Simulation summary

Calculations on intermetallic InAlBi₂ (space group R3m) (biaxially strained by -0.8% in the (0001) plane) with PBEsol yield a lattice constant a of 4.578 Å, a lattice constant c of 22.72 Å, a density of 6.765 g/cm³, a mean distance to the nearest neighbour of 2.779 Å, a shortest distance from In to its first shell of neighbours of 2.854 Å and a longest distance from In to its first shell of neighbours of 2.896 Å.

Calculations on Fe₃Ge₄O₁₂Sr (space group C2) with PBE+U yield a lattice constant a of 10.33 Å, a lattice constant b of 9.391 Å, a lattice constant c of 5.522 Å and a β of the conventional cell of 105.6 °.

Calculations on a sheet of TiCl3 with PBE yield a lattice constant a of 6.096 Å, a mean distance to the nearest neighbour of 2.427 Å and a height between the outermost atoms of 2.811 Å.

Calculations on the niobium chromium ruthenium boride NbCr₂Ru₃B₃ (space group Pmma) with PBE yield a lattice constant a of 10.67 Å, a lattice constant b of 2.961 Å and a lattice constant c of 6.306 Å.

Measurements on unstrained SrMnO3 (4H hexagonal perovskite, P63/mmc) find a = 5.454, c = 9.092 Å (powder, diffraction). With PBE, we obtain for 4H-SrMnO3 (space group P63/mmc) (-4.5% biaxial strain in the (0001) plane) (remark: not the ground state) a lattice constant a of 5.257 Å, a lattice constant c of 9.409 Å, a density of 5.620 g/cm³, a mean distance to the nearest neighbour of 2.033 Å, a shortest distance from O to its first shell of neighbours of 1.869 Å and a longest distance from O to its first shell of neighbours of 1.907 Å.

As measured, Ni3O8P2 (P21/c) has a = 5.831, b = 4.698, c = 10.11 Å (powder X-ray Rietveld refinement, on the paper's own axes). With PBEsol, we obtain for sarcopside-type Ni₃O₈P₂ (under an applied pressure of 9 GPa) a lattice constant a of 5.615 Å, a lattice constant b of 4.580 Å, a lattice constant c of 9.825 Å, a density of 4.816 g/cm³, a mean distance to the nearest neighbour of 1.644 Å and a shortest distance from P to its first shell of neighbours of 1.525 Å.

With PBEsol, we obtain for CN₄Zr₅ (space group R3̄m) (under an applied pressure of 6 GPa) a lattice constant a of 3.218 Å, a lattice constant c of 39.30 Å, a density of 7.408 g/cm³, a mean distance to the nearest neighbour of 2.265 Å, a shortest distance from N to its first shell of neighbours of 2.259 Å and a longest distance from N to its first shell of neighbours of 2.301 Å.

Calculations on WSeTe (space group P-6m2) with PBE+D3(BJ) yield a lattice constant a of 3.385 Å, a lattice constant c of 13.28 Å, a density of 9.839 g/cm³, a mean distance to the nearest neighbour of 2.633 Å, a shortest distance from W to its first shell of neighbours of 2.557 Å and a longest distance from W to its first shell of neighbours of 2.708 Å.

Calculations on Na2Fe2O3F2 (space group C2/m) with PBE+U yield a lattice constant a of 11.92 Å, a lattice constant b of 8.278 Å, a lattice constant c of 5.691 Å and a β of the conventional cell of 91.50 °.

As measured, unstrained Ge (4-layer polytype, P63/mmc) has a = 3.99, c = 13.107 Å (powder X-ray diffraction refinement). As measured, unstrained Ge (diamond, Fd-3m) has a density of 5.36 g/cm³ (293 K). Calculations on 4H-germanium (biaxially strained by +3% in the (0001) plane) with PBEsol yield a lattice constant a of 4.122 Å, a lattice constant c of 12.99 Å, a density of 5.050 g/cm³, a mean distance to the nearest neighbour of 2.470 Å, a shortest distance from Ge to its first shell of neighbours of 2.456 Å and a longest distance from Ge to its first shell of neighbours of 2.503 Å.

With PBE, we obtain for Pd2Ni2GeSi3 (space group Pm) (+0.75% uniaxial strain along [001]) a lattice constant a of 5.470 Å, a lattice constant b of 3.430 Å, a lattice constant c of 6.008 Å, a density of 7.175 g/cm³, a mean distance to the nearest neighbour of 2.360 Å and a shortest distance from Ge to its first shell of neighbours of 2.424 Å.

As measured, TiSi (Pnma) has a = 6.55, b = 3.64, c = 4.99 Å (published cell of synthetic TiSi, on the paper's own axes). As measured, unstrained TiSi (Pnma) has a density of 4.21 g/cm³ (X-ray). With PBEsol, we obtain for FeB-type titanium monosilicide (space group Pnma) (+1.6% [001] uniaxial strain) a lattice constant a of 6.429 Å, a lattice constant b of 3.611 Å, a lattice constant c of 5.044 Å, a density of 4.308 g/cm³, a mean distance to the nearest neighbour of 2.476 Å and a shortest distance from Ti to its first shell of neighbours of 2.556 Å.

With r²SCAN, we obtain for InGaAl2Se6 (space group Cm) (+2.4% biaxial strain in the (001) plane) a lattice constant a of 17.23 Å, a lattice constant b of 3.895 Å, a lattice constant c of 10.86 Å, a density of 4.008 g/cm³, a mean distance to the nearest neighbour of 2.438 Å and a shortest distance from Se to its first shell of neighbours of 2.342 Å.

With PBEsol, we obtain for Al4SbAs3 (space group P-43m) a lattice constant a of 5.804 Å, a density of 3.860 g/cm³, a mean distance to the nearest neighbour of 2.499 Å, a shortest distance from As to its first shell of neighbours of 2.484 Å and a longest distance from As to its first shell of neighbours of 2.484 Å.

Experimentally, unstrained CrI2 (phase not stated) has a density of 5.1 g/cm³ (298 K). With r2SCAN+D3(BJ), we obtain for CrI₂ (chromous iodide) (space group P2₁) (biaxially strained by +1.5% in the (010) plane) a lattice constant a of 3.967 Å, a lattice constant b of 13.45 Å, a lattice constant c of 4.298 Å, a density of 4.978 g/cm³, a mean distance to the nearest neighbour of 2.752 Å and a shortest distance from I to its first shell of neighbours of 2.752 Å.

With PBE, we obtain for AsNb₆P₅ (space group C2) (+2% [100] uniaxial strain) a lattice constant a of 4.857 Å, a lattice constant b of 11.35 Å, a lattice constant c of 7.534 Å, a density of 6.636 g/cm³, a mean distance to the nearest neighbour of 2.538 Å and a shortest distance from As to its first shell of neighbours of 2.602 Å.

Calculations on the lanthanum yttrium niobium oxide LaYNb₂O₈ (space group C2) (biaxially strained by +4.5% in the (010) plane) with PBEsol yield a lattice constant a of 7.433 Å, a lattice constant b of 10.80 Å, a lattice constant c of 5.337 Å, a density of 5.532 g/cm³, a mean distance to the nearest neighbour of 1.975 Å and a shortest distance from O to its first shell of neighbours of 1.856 Å.

Calculations on MnO₆Sb₂V (space group C2/c) with PBE+U yield a lattice constant a of 9.405 Å, a lattice constant b of 5.950 Å, a lattice constant c of 10.21 Å and a β of the conventional cell of 106.4 °.

With PBE, we obtain for CGePb₂ (space group P6₃mc) (+2.4% [11̄00] uniaxial strain) a lattice constant a of 4.174 Å, a lattice constant c of 14.11 Å, a density of 7.920 g/cm³, a mean distance to the nearest neighbour of 2.462 Å, a shortest distance from C to its first shell of neighbours of 2.342 Å and a longest distance from C to its first shell of neighbours of 2.496 Å.

Calculations on Ge₂SiSn (space group Pm) (-2% [001] uniaxial strain) with PBEsol yield a lattice constant a of 7.178 Å, a lattice constant b of 4.134 Å, a lattice constant c of 9.857 Å, a density of 4.974 g/cm³, a mean distance to the nearest neighbour of 2.450 Å and a shortest distance from Sn to its first shell of neighbours of 2.584 Å.

In the lab, unstrained AgLa3S7Si (hexagonal, P63) shows a = 10.421 Å. With r²SCAN, we obtain for AgLa₃S₇Si (space group P6₃) (-1.5% [0001] uniaxial strain) a lattice constant a of 10.53 Å, a lattice constant c of 5.732 Å, a density of 4.686 g/cm³, a mean distance to the nearest neighbour of 2.428 Å, a shortest distance from S to its first shell of neighbours of 2.093 Å and a longest distance from S to its first shell of neighbours of 2.448 Å.

In experiments on unstrained BaTiO3 (P4mm), the density is 6.017 g/cm³ (theoretical (fully dense) density). In experiments on unstrained BaTiO3 (tetragonal, P4mm), a = 3.995, c = 4.034 Å (298 K). With PBEsol, we obtain for tetragonal barium metatitanate (space group P4mm) (biaxially strained by -0.5% in the (001) plane) a lattice constant a of 3.948 Å, a lattice constant c of 4.098 Å, a density of 6.063 g/cm³, a mean distance to the nearest neighbour of 2.083 Å, a shortest distance from Ti to its first shell of neighbours of 1.836 Å and a longest distance from Ti to its first shell of neighbours of 2.262 Å.

With r²SCAN, we obtain for the lead cadmium sulfide PbCdS₂ (space group P3m1) a lattice constant a of 4.197 Å, a lattice constant c of 7.853 Å, a density of 5.319 g/cm³, a mean distance to the nearest neighbour of 2.617 Å, a shortest distance from S to its first shell of neighbours of 2.541 Å and a longest distance from S to its first shell of neighbours of 2.769 Å.

Calculations on the tantalum molybdenum selenide Ta₃MoSe₈ (space group Immm) (under an applied pressure of 20 GPa) with PBEsol yield a lattice constant a of 6.345 Å, a lattice constant b of 8.524 Å, a lattice constant c of 8.542 Å, a density of 9.133 g/cm³, a mean distance to the nearest neighbour of 2.416 Å and a mean distance from the Se site to its 3 nearest neighbours of 2.429 Å.